SnGe3Si8 (P3m1, no. 156) by PET-OMAD-S (machine-learned potential) (remark: without LO-TO splitting) => highest phonon wavenumber at q = 0 (without LO–TO splitting) 476 cm-1
Ga2Al3P5 (I-4m2, no. 119), on the lattice of Ga2Al3As5 by DFT (PBEsol) (remark: without LO-TO splitting) => highest phonon wavenumber at q = 0 (without LO–TO splitting) 420 cm-1
KRhSe2 (P-3m1, no. 164) by DFT (PBEsol) (remark: without LO-TO splitting) => highest phonon wavenumber at q = 0 (without LO–TO splitting) 239 cm-1
potassium niobium oxide (R-3, no. 148) by DFT (PBEsol) (remark: without LO-TO splitting) => highest phonon wavenumber at q = 0 (without LO–TO splitting) 771 cm-1 [experimental value: KNbO3 (orthorhombic perovskite, Amm2): highest zone-centre phonon 601 cm⁻¹ (ceramic, Raman)]